First-principles data

- Zr4Co2In5 (P2/m), -1.5% biaxial strain in the (001) plane: GGA-PBEsol a 7.322 Å, lattice constant b 3.205 Å, c-axis lattice parameter 9.062 Å, crystal density 8.284 g/cm^3, mean nearest-neighbour distance 2.679 Å, minimum first-shell coordination distance d_min of In 2.778 Å
- NaInO2 (R-3m, No. 166), pressure: 10 GPa: GGA-PBE a 3.205 Å, c-axis lattice parameter 15.88 Å, crystal density 5.986 g/cm^3, mean nearest-neighbour distance 2.235 Å, minimum first-shell coordination distance d_min of Na 2.364 Å, longest Na bond length in the first coordination shell 2.364 Å; vs measured: NaInO2 (rhombohedral delafossite, R-3m) at ambient pressure: a = 3.235 Å (hexagonal setting)
- Fe3CoNi (R3m), at 1.5 GPa: GGA-PBEsol a 2.447 Å, c-axis lattice parameter 30.44 Å, crystal density 8.999 g/cm^3, mean nearest-neighbour distance 2.442 Å, minimum first-shell coordination distance d_min of Co 2.434 Å, longest Co bond length in the first coordination shell 2.475 Å
- MoNi (P4/mmm, No. 123), under biaxial strain of -0.8% in the (001) plane: r²SCAN a 2.602 Å, c-axis lattice parameter 3.802 Å, crystal density 9.977 g/cm^3, mean nearest-neighbour distance 2.602 Å, minimum first-shell coordination distance d_min of Ni 2.602 Å, longest Ni bond length in the first coordination shell 2.646 Å
- AgFeZrO4 (Pnma, No. 62): PBE+U a 9.744 Å, lattice constant b 3.182 Å, c-axis lattice parameter 11.61 Å
- Pb5SSe2Te2 (R3m), +1.2% biaxial strain in the (0001) plane: GGA-PBEsol a 4.435 Å, c-axis lattice parameter 52.90 Å, crystal density 8.189 g/cm^3, mean nearest-neighbour distance 3.074 Å, minimum first-shell coordination distance d_min of Se 3.065 Å, longest Se bond length in the first coordination shell 3.081 Å
- Cd5S3Se2 (R3m, No. 160): GGA-PBEsol a 4.195 Å, c-axis lattice parameter 51.45 Å, crystal density 5.186 g/cm^3, mean nearest-neighbour distance 2.554 Å
- W3MoSe8 (Pmm2, No. 25): PBE+D3(BJ) a 3.279 Å, lattice constant b 12.77 Å, c-axis lattice parameter 5.680 Å, crystal density 8.930 g/cm^3, mean nearest-neighbour distance 2.532 Å, minimum first-shell coordination distance d_min of W 2.528 Å